Computed values

- Ca4AuGa3 (Pmm2), Au(Ga)⁰ (site 2 of 3), supercell of 32 atoms: GAM near-Fermi-level density of states (DOS, window half-width ≈ 0.4 eV) 0.681 states/eV per atom
- Ca2MgV2O8 (R-3m): DFT (LDA) (remark: doubtful: it includes the strain energy of another functional's geometry) alloy formation enthalpy from the R-3m parent compounds Ca3V2O8 and Mg3V2O8 53.89 meV per atom
- Cs2LiSb (Cmcm): DFT-PBEsol energy at which optical absorption first reaches 10 per micrometre 1.709 eV, reflectance at 589 nm 37.56 %, refractive index at a wavelength of 589 nm 3.409, Im(ñ) at 589 nm 1.549, refractive index at a wavelength of 193 nm 0.992, Im(ñ) at 193 nm 0.878
- IrAlO4 (Cmmm): DFT-PBEsol Debye temperature derived from elastic moduli 599.6 K
- CsLiCdO2 (010) (P-1), film thickness 22.5 Å: HSEsol CBM depth below vacuum 1.78 eV
- Ag5BiTe6 (C2/m), Bi(Te)⁰ (site 2 of 2), 36-atom host supercell, chemical potentials taken from the elemental phases: DFT-HSE06 (remark: doubtful: it includes the strain energy of another functional's geometry) E_form 0.21 eV
- wolframite-type magnesium tungstate (P2/c): DFT-PBEsol calculated bandgap 3.31 eV; vs experiment: band gap = 4.06 eV (wolframite, monoclinic)
- L12 MnPd3 (111) (Pm-3m), film thickness 8.9 Å: DFT-HSE06 (remark: doubtful) work function Φ 4.71 eV
- MoCr, thin (110)-oriented layer, ~10 Å thick, outermost Cr replaced by Ti: DFT-HSE06 near-Fermi-level density of states (DOS, window half-width ≈ 0.2 eV) 0.420 states/eV per atom
- Cd2ZnSe3 (P3m1), (11-20) surface, 10.5 Å film: DFT-r2SCAN CBM depth below vacuum 4.14 eV
- VNiP (P-62m), neutral vanadium on the P site (9-fold site), supercell of 27 atoms: DFT-PBEsol near-Fermi-level density of states (DOS, window half-width ≈ 0.4 eV) 0.977 states/eV per atom
- Gd2OS2 (P21/c): HISS calculated bandgap 3.63 eV
- Pb7F12Br2 (P-6), Bi(Pb) (4-fold site), 1 out of 14: r2SCAN+rVV10 (remark: doubtful: the cell's symmetry or starting geometry may have kept it from a lower structure) calculated largest eigenvalue gap in the neighborhood of the Fermi level 2.807 eV, calculated electronic gap between occupied and empty levels 0.000 eV
- Rh3In (I4/mmm), (100) surface, 7.9 Å film: HISS (remark: doubtful: it includes the strain energy of another functional's geometry) specific surface energy 2.14 J m⁻²
- LaRhNiP2 (Cmme), Co substituting for Ni, 1 in 6: PET-OMat-S (machine-learned potential) ΔE_sub -0.07 eV
- Y2Pd4Sn (R-3m): PET-OMat-S (machine-learned potential) volume per atom 20.4 Å3/atom
- WSTe (R3m), sheet, 4 layers: rVV10 (remark: doubtful: the gap is so narrow that the bands may be inverted) average electron effective mass 0.71 m0
- La2Ir3RhGe4 (P-4m2), V(Ge)⁰ (site 3 of 3), 30-atom host supercell, chemical potentials taken from the elemental phases: PET-OMat-S (machine-learned potential) E_form 3.20 eV
- Rh5Ni (110) (P4/mmm), film thickness 3.8 Å: vdW-DF2 work function Φ 5.21 eV
- SrSn2Te3 (P-3m1): DFT-PBEsol Debye temperature derived from elastic moduli 211.7 K
- Np2Rh2In (100) (P4/mbm), film thickness 7.5 Å: MACE-MPA-0 (machine-learned potential) specific surface energy 1.31 J m⁻²
- Nb3WC4 (R-3m): WC near-Fermi-level density of states (DOS, window half-width ≈ 0.2 eV) 0.371 states/eV per atom
- wurtzite zinc telluride: MACE-MPA-0+D3(BJ) (machine-learned potential) volume per atom 28.7 Å3/atom; vs experiment: volume = 27.59 Å³/atom (diffraction)
- YAsTe (Pnma): PET-MAD-S 1.6 (machine-learned potential) volume per atom 25.5 Å3/atom